Computed values

compound & symmetry & case & theory & result & experiment \\
\hline
Ir$_{4}$Bi$_{3}$SbSe$_{4}$ & R3, rhombohedral & - & DFT (r2SCAN) & mean electron effective mass 0.31 m_e & - \\
AgF$_{2}$ (silver(II) fluoride) & Pbcn, orthorhombic & (010) slab, slab thickness = 5.3 Å & DFT (r2SCAN) & calculated band gap 0.31 eV & bulk AgF2 (alpha-AgF2, Pbca): band gap 2.2 eV (ceramic, spectroscopic ellipsometry) \\